Calculations on titanium monoboride (TiB) [P6₃/mmc] with DFT-r2SCAN yield a volume per atom of 11.0 A^3/atom. Measurements on TiB (Pnma) find a volume of 10.67 Å³/atom (diffraction).